| compound | space group | case | method | remark | result | observed |
|---|---|---|---|---|---|---|
| monoclinic Ni3IrSi4 | Pm | gallium substituting for silicon (site 4 of 4), 1/16 substitution | PBEsol | - | density of states within about 0.4 eV of the Fermi energy 0.287 states/eV per atom | - |
| trigonal B3N2P(11-20) surface | P3m1 | thickness t = 5.5 Å | PBE | doubtful: it includes the strain energy of another functional's geometry | surface energy -0.14 J/m² | - |
| monoclinic Cd2InGa3S8 | C2 | - | PET-MAD-S 1.6 (machine-learned potential) | - | Hill-averaged shear modulus GH 19.50 GPa; Hill-averaged Young's modulus 50.32 GPa; highest Γ-point phonon frequency of the simulation cell 378.7 cm^-1; energy relative to the composition-weighted average of CdIn2S4 and CdGa2S4 in their Ama2 forms -14.24 meV/atom; Poisson's ratio (Voigt–Reuss–Hill average) 0.290; aggregate compressional wave velocity VP 4.059 km s⁻¹ | - |
| monoclinic GaAlAs2 | Cm | - | SevenNet-l3i5 (machine-learned potential) | - | volume 23.8 Å³ per atom | - |
| rhombohedral Hg2PBr(11-20) surface | R3m | thickness t = 4.3 Å | PBE | - | surface energy 0.01 J/m² | - |
| alpha-NaFeO2-type potassium bismuth disulfide | - | - | r2SCAN | - | volume 27.3 Å³ per atom | volume = 27.18 Å³/atom (293 K, diffraction) |
| trigonal TiMoN2 | P-3m1 | - | PBEsol | - | cell length a 2.833 Å; cell parameter along the c axis 5.530 Å; density ρ 7.421 g/cm^3; mean distance to the closest neighbouring atom 2.128 Å; shortest interatomic distance 2.114 Å | - |
| hcp Ni | P63/mmc | Cu substituting for Ni, 2.78% Cu | PBEsol | - | density of states within about 0.4 eV of the Fermi energy 1.609 states/eV per atom; DOS spin polarization near EF -70.10 %; total magnetization of the cell 22.42 Bohr magnetons; largest atomic spin magnetic moment 0.693 Bohr magnetons | - |
| trigonal In3PAsSb(11-20) surface | P3m1 | thickness t = 8.7 Å | PBEsol | - | calculated band gap Eg 0.88 eV | - |
| orthorhombic ZrTiSi4(010) surface | Amm2 | thickness t = 3.6 Å | LDA | - | E_vac − EF 4.55 eV | - |
| Mg3SSeTe | Imm2 | Br substituting for S, 1 in 5 | MACE-MPA-0 (machine-learned potential) | - | substitution energy E_sub 0.59 eV | - |
| CoNi3Si8 | Pmmm | Cu substituting for Ni (site 1 of 2), 1 in 6 | LDA | - | density of states within about 0.4 eV of the Fermi energy 0.257 states/eV per atom | - |
| orthorhombic La2Ni4Si3Ge | Amm2 | - | PET-OMat-S (machine-learned potential) | - | Hill-averaged shear modulus GH 52.39 GPa; Hill-averaged Young's modulus 136.1 GPa; highest Γ-point phonon frequency of the simulation cell 327.4 cm^-1; energy relative to the composition-weighted average of LaNi2Ge2 and LaNi2Si2 in their I4/mmm forms -2.809 meV/atom; Poisson's ratio (Voigt–Reuss–Hill average) 0.299; aggregate compressional wave velocity VP 5.229 km s⁻¹ | - |
| orthorhombic YScInN3(010) surface | Imm2 | thickness t = 4.7 Å | LDA | doubtful: it includes the strain energy of another functional's geometry | surface energy 1.14 J/m² | - |
| t-hafnium dioxide | - | - | MACE-MPA-0+D3(BJ) (machine-learned potential) | - | volume 11.0 Å³ per atom | HfO2 (P21/c): volume = 11.53 Å³/atom (diffraction) |
| hexagonal GaVC2(11-20) surface | P63mc | thickness t = 6.6 Å | PBEsol | - | CBM depth below vacuum 4.12 eV | - |
| trigonal Zn3Si2GeN6 | P31m | - | PET-MAD-S 1.6+D3(BJ) (machine-learned potential) | without LO-TO splitting | ω_max(Γ) 1004 cm^-1 | - |
| CrB-type ScSi | Cmcm | (001) surface, 10.9 Å film | PET-OMAD-S (machine-learned potential) | - | surface energy 1.57 J/m² | - |
| MgSc2Ga2 | P4/mbm | - | revPBE | doubtful: it includes the strain energy of another functional's geometry | E_f -0.47 eV/atom | - |
| tetragonal GaIn2NAs2(100) surface | I-4m2 | thickness t = 8.0 Å | PBE | - | surface energy 0.49 J/m² | - |
| hexagonal TaMoS4 | P-6m2 | indium substituting for molybdenum, 1/4 substitution | PBEsol | doubtful: it includes the strain energy of another functional's geometry | substitution energy E_sub 5.06 eV | - |
| rhombohedral HfSn2S6 | R-3 | - | PBE+D3(BJ) | - | cell length a 6.334 Å; cell parameter along the c axis 17.51 Å; density ρ 4.981 g/cm^3; mean distance to the closest neighbouring atom 2.570 Å; average interlayer spacing 5.836 Å | - |
| trigonal BaCd2Sb2(10-11) surface | P-3m1 | thickness t = 3.7 Å | PBE | - | ionisation energy 3.93 eV | - |
| monoclinic Al3InP2As2 | Pm | - | PBE | - | density ρ 3.605 g/cm^3; mean distance to the closest neighbouring atom 2.447 Å; cell length a 7.003 Å; unit-cell parameter b 4.045 Å; cell parameter along the c axis 7.023 Å; cell angle beta (conventional cell) 109.4 degrees | - |